Calculations on Li4SnSiP4 (Amm2) (at 6 GPa) with DFT-PBEsol yield a lattice constant a of 9.848 angstrom, a unit-cell edge length b of 3.111 angstrom, a unit-cell edge length c of 10.54 angstrom, a crystallographic density Dx of 3.071 g cm⁻³, an average distance from each atom to its closest neighbor of 2.339 angstrom and a shortest bond length from Li to its first coordination sphere of 2.307 angstrom.
Calculations on ZrTaNb4N6 (C2/m) (under 5 GPa) with DFT-r2SCAN yield a lattice constant a of 16.21 angstrom, a unit-cell edge length b of 3.117 angstrom, a unit-cell edge length c of 5.406 angstrom, a crystallographic density Dx of 9.321 g cm⁻³, an average distance from each atom to its closest neighbor of 2.186 angstrom and a shortest bond length from Nb to its first coordination sphere of 2.165 angstrom.
With DFT-PBEsol, we obtain for Ti2S3O (Amm2) (-0.8% axial strain in the [010] direction) a lattice constant a of 3.267 angstrom, a unit-cell edge length b of 8.180 angstrom, a unit-cell edge length c of 7.227 angstrom, a crystallographic density Dx of 3.576 g cm⁻³, an average distance from each atom to its closest neighbor of 2.166 angstrom and a shortest bond length from O to its first coordination sphere of 1.926 angstrom.
With DFT-PBEsol, we obtain for NaW2O4 (Fd-3m) (under 3 GPa) a lattice constant a of 8.662 angstrom, a crystallographic density Dx of 9.294 g cm⁻³, an average distance from each atom to its closest neighbor of 2.041 angstrom and a ⟨dNN⟩ (Na site, 4-fold coordination) of 2.025 angstrom.
With DFT-PBEsol, we obtain for WC-type NbN (P-6m2) a lattice constant a of 2.934 angstrom, a unit-cell edge length c of 2.855 angstrom, a crystallographic density Dx of 8.342 g cm⁻³, an average distance from each atom to its closest neighbor of 2.215 angstrom, a shortest bond length from N to its first coordination sphere of 2.215 angstrom and a maximum first-shell N–neighbour separation r_max of 2.215 angstrom. When it is measured, a = 2.95 Å (WC type, Nb-rich limit of homogeneity range). When NbN (rock-salt (B1), Fm-3m) is measured, the density is 8.48 g/cm³ (theoretical density from lattice constant).
Calculations on PbCd2SSe2 (P-3m1) (ε_biax = +3.6% in the (0001) plane) with DFT-PBE yield a lattice constant a of 4.253 angstrom, a unit-cell edge length c of 9.758 angstrom, a crystallographic density Dx of 6.757 g cm⁻³, an average distance from each atom to its closest neighbor of 2.911 angstrom, a shortest bond length from S to its first coordination sphere of 2.863 angstrom and a maximum first-shell S–neighbour separation r_max of 2.863 angstrom.
Calculations on AgIn (P4/mmm) (started as P4/mmm) with DFT-r2SCAN yield a lattice constant a of 3.086 angstrom, a unit-cell edge length c of 4.292 angstrom, a crystallographic density Dx of 9.046 g cm⁻³, an average distance from each atom to its closest neighbor of 3.061 angstrom and a minimum distance from Ag to any other atom of 3.061 angstrom.
Calculations on HfSnS4 (P3m1) with PBE+D3(BJ) yield a lattice constant a of 3.635 angstrom, a unit-cell edge length c of 11.67 angstrom, a crystallographic density Dx of 5.289 g cm⁻³, an average distance from each atom to its closest neighbor of 2.560 angstrom, a shortest bond length from Hf to its first coordination sphere of 2.547 angstrom and a maximum first-shell Hf–neighbour separation r_max of 2.548 angstrom.
Calculations on Ga3PAs2 (Cm) (+2% axial strain in the [010] direction) with DFT-PBE yield a lattice constant a of 6.896 angstrom, a unit-cell edge length b of 12.25 angstrom, a unit-cell edge length c of 6.897 angstrom, a crystallographic density Dx of 4.702 g cm⁻³, an average distance from each atom to its closest neighbor of 2.431 angstrom and a shortest bond length from As to its first coordination sphere of 2.456 angstrom.
Calculations on Si4C (Cm) with DFT-r2SCAN yield a lattice constant a of 6.111 angstrom, a unit-cell edge length b of 3.528 angstrom, a unit-cell edge length c of 14.90 angstrom, a crystallographic density Dx of 2.595 g cm⁻³, an average distance from each atom to its closest neighbor of 2.093 angstrom and an angle β between the conventional lattice vectors a and c of 97.85 deg.
Calculations on Si3C2Ge (Imm2) (ε_biax = -4.5% in the (001) plane) with DFT-PBEsol yield a lattice constant a of 2.984 angstrom, a unit-cell edge length b of 9.786 angstrom, a unit-cell edge length c of 5.007 angstrom, a crystallographic density Dx of 4.109 g cm⁻³, an average distance from each atom to its closest neighbor of 1.942 angstrom and a shortest bond length from Ge to its first coordination sphere of 2.313 angstrom.
Calculations on Ti3Ta5C4 (P3m1) (ε_biax = -1% in the (0001) plane) with DFT-r2SCAN yield a lattice constant a of 3.040 angstrom, a unit-cell edge length c of 19.87 angstrom, a crystallographic density Dx of 11.45 g cm⁻³, an average distance from each atom to its closest neighbor of 2.283 angstrom, a shortest bond length from Ta to its first coordination sphere of 2.147 angstrom and a maximum first-shell Ta–neighbour separation r_max of 3.040 angstrom.
With DFT-r2SCAN, we obtain for Ti3IrSi4 (Pm) (-1.5% axial strain in the [100] direction) a lattice constant a of 4.838 angstrom, a unit-cell edge length b of 3.771 angstrom, a unit-cell edge length c of 6.256 angstrom, a crystallographic density Dx of 6.524 g cm⁻³, an average distance from each atom to its closest neighbor of 2.460 angstrom and a shortest bond length from Si to its first coordination sphere of 2.405 angstrom.
With DFT-PBEsol, we obtain for HfWTi2O8 (C222) (+1% biaxial strain in the (001) plane) a lattice constant a of 5.574 angstrom, a unit-cell edge length b of 9.839 angstrom, a unit-cell edge length c of 5.448 angstrom, a crystallographic density Dx of 6.515 g cm⁻³, an average distance from each atom to its closest neighbor of 1.964 angstrom and a shortest bond length from Ti to its first coordination sphere of 1.954 angstrom.
With DFT-PBEsol, we obtain for cubic perovskite SrTiO3 (+2.4% axial strain in the [111] direction) a lattice constant a of 3.913 angstrom, a crystallographic density Dx of 5.090 g cm⁻³, an average distance from each atom to its closest neighbor of 2.113 angstrom, a shortest bond length from Ti to its first coordination sphere of 1.956 angstrom, a maximum first-shell Ti–neighbour separation r_max of 1.956 angstrom and an average transverse strain of -0.567 %. In the lab, unstrained SrTiO3 (Pm-3m) shows a = 3.905 Å. In the lab, unstrained SrTiO3 (perovskite, cubic, Pm-3m) shows a density of 5.116 g/cm³ (298 K, X-ray).
Calculations on MgZn3O4 (P3m1) with DFT-PBEsol yield a lattice constant a of 3.250 angstrom, a unit-cell edge length c of 20.75 angstrom, a crystallographic density Dx of 4.977 g cm⁻³ and an average distance from each atom to its closest neighbor of 1.973 angstrom.
Calculations on W2MoReSe8 (P3m1) with PBE+D3(BJ) yield a lattice constant a of 3.273 angstrom, a unit-cell edge length c of 25.37 angstrom, a crystallographic density Dx of 9.042 g cm⁻³, an average distance from each atom to its closest neighbor of 2.528 angstrom, a shortest bond length from Se to its first coordination sphere of 2.519 angstrom and a maximum first-shell Se–neighbour separation r_max of 2.534 angstrom.
Calculations on CaSnO3 (R-3) with DFT-PBEsol yield a lattice constant a of 5.512 angstrom, a unit-cell edge length c of 15.25 angstrom, a crystallographic density Dx of 5.134 g cm⁻³, an average distance from each atom to its closest neighbor of 2.108 angstrom, a shortest bond length from O to its first coordination sphere of 2.064 angstrom and a maximum first-shell O–neighbour separation r_max of 2.446 angstrom. In experiments on it, a = 5.487, c = 15.287 Å (diffraction). In experiments on CaSnO3 (perovskite type, Pnma), the density is 5.572 g/cm³ (X-ray cell volume).
Calculations on Ga4N3As (Pmm2) with DFT-PBE yield a lattice constant a of 3.385 angstrom, a unit-cell edge length b of 6.956 angstrom, a unit-cell edge length c of 4.819 angstrom, a crystallographic density Dx of 5.793 g cm⁻³, an average distance from each atom to its closest neighbor of 2.052 angstrom and a shortest bond length from N to its first coordination sphere of 1.976 angstrom.
Calculations on In2Ga2S3Se (P3m1) with PBE+D3(BJ) yield a lattice constant a of 3.760 angstrom, a unit-cell edge length c of 16.03 angstrom, a crystallographic density Dx of 4.607 g cm⁻³ and an average distance from each atom to its closest neighbor of 2.476 angstrom.
With DFT-r2SCAN, we obtain for Pb5Ge11 (P3m1) (ε_biax = +1% in the (0001) plane) a lattice constant a of 4.326 angstrom, a unit-cell edge length c of 28.35 angstrom, a crystallographic density Dx of 6.633 g cm⁻³, an average distance from each atom to its closest neighbor of 2.596 angstrom, a shortest bond length from Pb to its first coordination sphere of 2.689 angstrom and a maximum first-shell Pb–neighbour separation r_max of 2.754 angstrom.
Calculations on HfGeO4 (Cmmm) with DFT-PBEsol yield a lattice constant a of 6.499 angstrom, a unit-cell edge length b of 6.627 angstrom, a unit-cell edge length c of 3.043 angstrom, a crystallographic density Dx of 7.984 g cm⁻³ and an average distance from each atom to its closest neighbor of 1.937 angstrom.
With DFT-PBEsol, we obtain for In2Si2O7 (C2/m) (-2% biaxial strain in the (001) plane) a lattice constant a of 6.501 angstrom, a unit-cell edge length b of 8.486 angstrom, a unit-cell edge length c of 4.821 angstrom, a crystallographic density Dx of 5.074 g cm⁻³, an average distance from each atom to its closest neighbor of 1.719 angstrom and a shortest bond length from Si to its first coordination sphere of 1.614 angstrom. In the lab, In2Si2O7 (C2/m) shows a = 6.626, b = 8.604, c = 4.707 Å (single crystal, 300 K, single-crystal X-ray diffraction, on the paper's own axes). In the lab, unstrained In2Si2O7 (C2/m) shows a density of 5112 kg/m³.
Calculations on Mg3CoF8 (Cmmm) (ε_biax = -1% in the (100) plane) with DFT-PBEsol yield a lattice constant a of 6.576 angstrom, a unit-cell edge length b of 6.503 angstrom, a unit-cell edge length c of 6.096 angstrom, a crystallographic density Dx of 3.616 g cm⁻³, an average distance from each atom to its closest neighbor of 1.976 angstrom and a shortest bond length from F to its first coordination sphere of 1.958 angstrom.
Calculations on YInN2 (R-3m) (under 4.5 GPa) with DFT-PBEsol yield a lattice constant a of 3.381 angstrom, a unit-cell edge length c of 15.82 angstrom, a crystallographic density Dx of 7.372 g cm⁻³, an average distance from each atom to its closest neighbor of 2.353 angstrom, a shortest bond length from Y to its first coordination sphere of 2.359 angstrom and a maximum first-shell Y–neighbour separation r_max of 2.359 angstrom.
Calculations on Pb4SnS4Se (R3m) (-0.8% biaxial strain in the (11-20) plane) with DFT-PBE yield a lattice constant a of 4.236 angstrom, a unit-cell edge length c of 51.71 angstrom, a crystallographic density Dx of 7.110 g cm⁻³, an average distance from each atom to its closest neighbor of 2.967 angstrom, a shortest bond length from Se to its first coordination sphere of 3.058 angstrom and a maximum first-shell Se–neighbour separation r_max of 3.080 angstrom.
With PBE+U, we obtain for RbTlMnO4 (P1) a lattice constant a of 6.039 angstrom, a unit-cell edge length b of 6.069 angstrom and a unit-cell edge length c of 9.286 angstrom.
Calculations on HfZr2TiO8 (I-4) (+1% axial strain in the [001] direction) with DFT-PBEsol yield a lattice constant a of 5.002 angstrom, a unit-cell edge length c of 10.46 angstrom, a crystallographic density Dx of 6.809 g cm⁻³, an average distance from each atom to its closest neighbor of 1.971 angstrom, a shortest bond length from Hf to its first coordination sphere of 2.030 angstrom and a maximum first-shell Hf–neighbour separation r_max of 2.030 angstrom.
Calculations on CuAu-type InGaAs2 (+1.5% axial strain in the [110] direction) with DFT-PBE yield a lattice constant a of 4.237 angstrom, a unit-cell edge length c of 5.965 angstrom, a crystallographic density Dx of 5.186 g cm⁻³, an average distance from each atom to its closest neighbor of 2.561 angstrom, a shortest bond length from In to its first coordination sphere of 2.654 angstrom and a maximum first-shell In–neighbour separation r_max of 2.654 angstrom.
With DFT-PBEsol, we obtain for PtCrO2 (C2/m) a lattice constant a of 4.819 angstrom, a unit-cell edge length b of 2.914 angstrom, a unit-cell edge length c of 6.308 angstrom, a crystallographic density Dx of 10.78 g cm⁻³, an average distance from each atom to its closest neighbor of 1.968 angstrom and an angle β between the conventional lattice vectors a and c of 103.9 deg.
With DFT-PBEsol, we obtain for Sn3Ge3Si2 (P3m1) (ε_biax = -0.5% in the (11-20) plane) a lattice constant a of 4.177 angstrom, a unit-cell edge length c of 13.73 angstrom, a crystallographic density Dx of 5.023 g cm⁻³, an average distance from each atom to its closest neighbor of 2.523 angstrom, a shortest bond length from Si to its first coordination sphere of 2.367 angstrom and a maximum first-shell Si–neighbour separation r_max of 2.576 angstrom.
Calculations on MgY2Ge2 (P4/mbm) with DFT-PBE yield a lattice constant a of 7.280 angstrom, a unit-cell edge length c of 4.246 angstrom, a crystallographic density Dx of 5.126 g cm⁻³ and an average distance from each atom to its closest neighbor of 2.777 angstrom.